Calculated properties

Task: estimate the DFT (PBEsol) result for orthorhombic α-CCuNS.
Answer: calculated band-gap energy 2.2 eV
Measurements on CCuNS (phase not stated) find a band gap of 3.4 eV.

Task: estimate the RPA result for Os₂Si₃ in Pbcn (based on the r2SCAN crystal structure).
Answer: ΔEf -0.4 eV/atom
Experimentally, it has a formation enthalpy of -49.5 kcal/mol (298 K).

Q: What does r2SCAN+rVV10 give for MnPS3 in C2/m?
A: The V/N is 20 Å³ per atom.

Q: What does r2SCAN-L give for α-BeBr₂?
A: The unit-cell edge length a is 5.700 Å, the cell length b is 10.627 Å and the lattice constant c is 5.560 Å.
In the lab, it shows a = 5.569, b = 10.405, c = 5.543 Å (diffraction, on the paper's own axes).

Task: estimate the BEEF-vdW result for T′-Nd2CuO4 in I4/mmm.
Answer: unit-cell edge length a 4.001 Å and lattice constant c 12.372 Å
Measurements on it find a = 3.939 Å (Nd2CuO4 type).

Task: estimate the revTPSS result for B2 PtSc in Pm3̄m.
Answer: ΔEf -1.2 eV/atom
When it is measured, the formation enthalpy is -209.6 kJ/mol.

Task: estimate the vdW-DF2 result for chalcopyrite ZnGeP2 in I-42d (remark: without LO-TO splitting).
Answer: top zone-centre optical mode 341 cm⁻¹
In the lab, ZnGeP2 (I-42d) shows a highest zone-centre phonon of 399 cm⁻¹ (optical phonon spectroscopy).

Task: estimate the BLYP result for rock-salt AgCl.
Answer: longitudinal acoustic velocity (vL) 2.94 km s⁻¹, transverse elastic wave velocity 1.10 km s⁻¹ and Debye temperature 128 K
Experimentally, AgCl (Fm-3m) has a longitudinal speed of sound of 3.132 km/s (rock salt, 293 K, Hill average of single-crystal constants, ultrasonic pulse), a transverse speed of sound of 1.194 km/s (rock salt, 295 K, Hill average of single-crystal elastic constants, ultrasonic pulse) and a Debye temperature of 180 K (calorimetric, Debye fit near T = 0.3 theta).